First-principles data

LaZnGeH in P3m1 | HSE | volume 17.5 Å³/atom
LuTaV2O6 in R3 | r2SCAN+U | energy of formation -2.99 eV/atom
Sc4Si3Se in Cmcm | r2SCAN, harmonic | lowest optical phonon at Γ (negative if imaginary) by r2SCAN 56 cm⁻¹ | highest phonon at Γ without the LO shift by r2SCAN 390 cm⁻¹ | lowest phonon among the waves that double the cell (negative if imaginary) by r2SCAN 28 cm⁻¹ | most imaginary phonon (negative, or 0 if there is none) by r2SCAN 0 cm⁻¹ | top of the phonon spectrum by r2SCAN 390 cm⁻¹ | mean phonon frequency by r2SCAN 234 cm⁻¹
GaZr2NbO8 in I-42m | r²SCAN | volume 10.7 Å³/atom
CdZn3Se4 (1 0 0) in Pmn2_1 | r2SCAN+rVV10 | surface energy 0.48 J/m2
fluorite-type LaH2 in Fm-3m | phonons alone in r2SCAN, at 300 K | mean free path of electrons at 300 K in r2SCAN 8.3 nm
La3Sc2Al3O12 in Ia-3d, temperature: 300 | Boltzmann equation in PET-MAD, on a structure that the potential relaxed and DFT didn't | share of the lattice thermal conductivity that is tunnelling between modes at 300 K by the Boltzmann equation in a learned potential 10.98 % | share of the heat-carrying phonons' scattering that is by four-phonon collisions at 300 K by the Boltzmann equation in a learned potential 2.5 % | free path beyond which half of the heat is carried at 300 K by the Boltzmann equation in a learned potential 260.2 nm | lattice thermal conductivity along a at 300 K by the Boltzmann equation in a learned potential 7.70 W/(m K) | lattice thermal conductivity along b at 300 K by the Boltzmann equation in a learned potential 7.70 W/(m K) | lattice thermal conductivity along c at 300 K by the Boltzmann equation in a learned potential 7.70 W/(m K)
orthorhombic perovskite CaCoO3 in Pnma | r²SCAN | net moment 0.00 μB/atom
SnBrF in Pna2_1 | r²SCAN | theoretical band gap 3.39 eV
WMo2O6 in P4_2/mnm, temperature: 300 | r2SCAN+U (remark: without scattering by spins) | lattice thermal conductivity in its best direction at 300 K by the Boltzmann equation in r2SCAN+U 26.67 W/(m K) | mean lattice thermal conductivity with one isotope of each element at 300 K by the Boltzmann equation in r2SCAN+U 26.60 W/(m K) | lattice thermal conductivity along a at 300 K by the Boltzmann equation in r2SCAN+U 26.67 W/(m K) | lattice thermal conductivity along b at 300 K by the Boltzmann equation in r2SCAN+U 26.67 W/(m K) | lattice thermal conductivity along c at 300 K by the Boltzmann equation in r2SCAN+U 23.96 W/(m K)
Ti(NH3)2(CH4)F4·H2O in P1 | HSE | theoretical least direct gap 5.65 eV
HfZr2Pd in P4/nmm | r²SCAN | Fermi velocity 3.55 10⁵ m/s
YSbO4 in P2/c | r²SCAN | bulk modulus 121 GPa
HfTiNb2O6N2 in P-1 | r²SCAN | energy of formation -2.73 eV/atom
Mg2Re2Te5 in R-3, (01-12) surface | r²SCAN | surface energy 0.11 J/m2
MgBeO2 in I-42d | HSE | theoretical least direct gap 6.51 eV
Cd2SbAsP2 in P41, temperature: 300 | Boltzmann equation in PET-MAD, on a structure that the potential relaxed and DFT didn't | share of the lattice thermal conductivity that is tunnelling between modes at 300 K by the Boltzmann equation in a learned potential 3.13 % | share of the heat-carrying phonons' scattering that is by four-phonon collisions at 300 K by the Boltzmann equation in a learned potential 10.4 % | free path beyond which half of the heat is carried at 300 K by the Boltzmann equation in a learned potential 121.8 nm | lattice thermal conductivity along a at 300 K by the Boltzmann equation in a learned potential 2.77 W/(m K) | lattice thermal conductivity along b at 300 K by the Boltzmann equation in a learned potential 2.77 W/(m K) | lattice thermal conductivity along c at 300 K by the Boltzmann equation in a learned potential 2.61 W/(m K)
AgAlSi2As4 in I-4, temperature: 300 | Boltzmann equation in PET-MAD, on a structure that the potential relaxed and DFT didn't | mean lattice thermal conductivity at 300 K by the Boltzmann equation in a learned potential 7.40 W/(m K) | lattice thermal conductivity in its best direction at 300 K by the Boltzmann equation in a learned potential 8.15 W/(m K) | lattice thermal conductivity in its worst direction at 300 K by the Boltzmann equation in a learned potential 5.90 W/(m K) | ratio of the best direction's lattice thermal conductivity to the worst's at 300 K by the Boltzmann equation in a learned potential 1.38 | mean lattice thermal conductivity with one isotope of each element at 300 K by the Boltzmann equation in a learned potential 7.45 W/(m K) | mean width of the phonons, as a share of their frequency, at 300 K by the Boltzmann equation in a learned potential 0.86 %
MgMn2O4 in I41/amd | r2SCAN+U | energy of formation -2.33 eV/atom
GeSiTe3 in R3m | r2SCAN+rVV10 | energy of formation 0.00 eV/atom
RuBeSi in Fdd2 | HSE | theoretical least direct gap 2.01 eV | theoretical band gap with spin-orbit coupling 1.30 eV
MgSi5C5 in P3m1 | HSE | complexity factor of the holes in HSE06 6.9 | hole mass in HSE06, in the lightest direction 0.23 mₑ | hole mass in HSE06, in the heaviest direction 3.75 mₑ | least vertical distance from the holes' band to the next, near its edge, in HSE06 0.79 eV | assured complexity factor of the holes in HSE06 6.9 | assured density-of-states mass of the holes in HSE06 2.19 mₑ
half-Heusler YPdBi in F-43m, (310) surface | r²SCAN | surface energy 1.14 J/m2
BSBr in P212121, (001) surface | r2SCAN+rVV10 | ionization energy 6.65 eV
tetragonal Fe2B in I4/mcm | r²SCAN | density 7.41 g/cm³ | energy above competing phases -28 meV/atom | cohesive energy 5.42 eV/atom | states at Fermi level 0.51 per eV per atom; vs lab value: density 7.43 g/cm³
Pb4AsP3 in P-1 | r2SCAN+rVV10 | bulk modulus 27 GPa
Fe3Ag3Au2 in P4/mmm, double counting: fixed, bands: r2scan, kelvin: 600 | r2SCAN+DMFT at 600 K with a fixed double counting | resistivity's change with a tenth of the assumed scattering rate 33 % | paramagnet's power factor at 600 K by DMFT 0.0 μW/(cm K²) | electrons' thermal conductivity at 600 K by DMFT 23.9 W/(m K)
TbYSe2 in R-3m | anisotropic Eliashberg theory in PBEsol | superconducting temperature by anisotropic Eliashberg theory 3.7 K
CdSeS in P2_13 | r2SCAN+rVV10 | bulk modulus 65 GPa
Cs6AuCd in Amm2 | r2SCAN+rVV10 | volume 76.8 Å³/atom
Cu2ZnTi2Ta2O12 in Pnnn | Meep, on r2SCAN+U with the gap of HSE06 | wire-grid extinction ratio at 193 nm 55.6 dB | wire-grid transmittance at 193 nm 28 %
La4O4Se3 in Amm2 | r2SCAN+rVV10 | theoretical band gap 1.78 eV; vs lab value: band gap 1.89 eV (diffuse reflectance)